Calculated properties

Cd3CsLiO4 [Cm], (010) slab, 3.7 Å film by TM -> EA 2.00 eV
Pb2CdO2I2 [C2/m], sheet, 1 layer by r²SCAN+rVV10 -> avg. NN distance r_NN 2.459 angstrom, thickness d from the bottommost to the topmost atom 4.494 angstrom, lattice constant a 4.004 angstrom, lattice parameter b 12.52 angstrom
Mo2Te2SeS, sheet by DFT-LDA (remark: doubtful) -> EA 4.13 eV
Li2CaGe [Fm-3m], (110) surface, 13.9 Å film by HSE12s+SOC (remark: doubtful: it includes the strain energy of another functional's geometry) -> surface energy σ 0.72 J m-2
Au8In [C2/m], (100) slab, 17.2 Å film by hybrid DFT (HSE06) -> electronic DOS in a window of about ±0.2 eV centered on the Fermi energy 0.244 states/eV per atom
CoSbTh [F-43m] by hybrid DFT (HSE06) -> calculated largest gap near E_F 1.143 eV, calculated energy of the lowest unoccupied state relative to the highest occupied state 1.143 eV
CaTaNO2 [I4/mcm] by hybrid DFT (HSE06) -> calculated largest gap near E_F 2.293 eV, calculated energy of the lowest unoccupied state relative to the highest occupied state 2.293 eV; vs experimental value: CaTaNO2 (alloy, Pnma): band gap = 2.6 eV
NbNiTa [Fmmm], neutral tantalum monovacancy (V_Ta), 36-atom cell by PBEsol+DMFT -> maximum dynamically screened moment of a d shell in the paramagnetic state 0.135 μB, max. instantaneous d moment 1.759 μB
Ag2Cu7 [Immm], (001) slab, 12.5 Å film by r²SCAN+D4 -> workfunction 4.21 eV
C3La2MoW [Cm], (010) slab, 3.4 Å film by DFT (r2SCAN) -> avg. NN distance r_NN 2.070 angstrom, slab thickness d between the centres of the outermost atoms 2.946 angstrom, minimum atomic pair distance r_min 1.899 angstrom
Ge2HfNi3 [P6_3/mmc], neutral hafnium on the nickel site (Hf_Ni) (14-fold site), 36-atom cell, from the pure elements by DFT (r2SCAN) -> formation energy E_f 0.51 eV
GeSb3Se6 [P1], indium at the antimony position (In_Sb) (site 2 of 3), 1 in 9 by MACE-MPA-0 (machine-learned potential) (remark: doubtful: it includes the strain energy of another functional's geometry) -> substitution energy E_sub -0.25 eV
ordered Ge0.5Si0.5O2 [Pmmm], neutral silicon monovacancy (V_Si) (site 2 of 2), 48-atom cell, from the pure elements by MACE-MPA-0 (machine-learned potential) -> formation energy E_f 13.00 eV
FeCoPtNi [R3m], (11-20) surface, 6.5 Å film by hybrid DFT (HSE06) -> magnetic moment per atom 1.64 μ_B/atom
zinc-blende boron phosphide, iron at the boron position (Fe_B), 1 in 27 by hybrid DFT (HSE06) (remark: doubtful: it includes the strain energy of another functional's geometry) -> substitution energy E_sub 3.74 eV
B2Co3Zr [P6/mmm] by DFT (PBEsol) -> electronic DOS in a window of about ±0.4 eV centered on the Fermi energy 0.542 states/eV per atom
Cd3RuZn3 [C2/m] by PET-OMat-S (machine-learned potential) -> shear sound speed (polycrystalline) 2.162 km s⁻¹, Debye temperature derived from elastic moduli 272.6 K
cubic hafnium(IV) nitride, manganese at the hafnium position (Mn_Hf), 8.33% Mn by AM05+U+SOC (remark: doubtful: the moment doesn't fit the electron count, so bands are partly filled on this k-mesh) -> net spin magnetization integrated over the cell 4.017 μB, maximum atom-resolved spin moment 3.884 μB, largest single-atom μ_orb (magnitude) 0.013 μB
Al4Ni3Ru [Cmmm], cobalt at the ruthenium position (Co_Ru), 1 in 4 by DFT (r2SCAN) -> lattice constant a 5.670 angstrom, lattice parameter b 8.260 angstrom, c-axis lattice parameter 4.114 angstrom, mean dopant–neighbour distance over the 14 closest atoms 2.638 angstrom, change in cell volume per atom -1.107 %
NbRu2RhAl2 [P4mm], Co substituting for Ru (14-fold site), 1 in 8 by AM05 -> electronic DOS in a window of about ±0.4 eV centered on the Fermi energy 0.561 states/eV per atom
AuBiMgTe3 [P2_1/m], cadmium at the magnesium position (Cd_Mg), 1 in 4 by DFT (r2SCAN) -> lattice constant a 8.757 angstrom, lattice parameter b 4.460 angstrom, c-axis lattice parameter 9.579 angstrom, mean dopant–neighbour distance over the 6 closest atoms 3.051 angstrom, change in cell volume per atom 1.142 %
Al2GeTe [I-42d] by BEEF-vdW -> harmonic average of the effective mass of holes over crystal directions 0.197 mₑ, Voigt–Reuss–Hill shear modulus 28.75 GPa, Young's modulus (Voigt–Reuss–Hill average) 71.92 GPa, elastic stiffness coefficient c11 73.90 GPa, elastic stiffness coefficient c12 34.58 GPa, elastic stiffness coefficient c13 34.59 GPa
Al3Ru6TaTi2 [P-3m1], neutral titanium on the aluminum site (Ti_Al) (site 1 of 2), 36-atom cell by hybrid DFT (HSE06) -> electronic DOS in a window of about ±0.4 eV centered on the Fermi energy 0.447 states/eV per atom
MnNi2RhSe8 [C2/m] by DFT (r2SCAN) (remark: not the ground state) -> magnetic moment per atom 0.24 μ_B/atom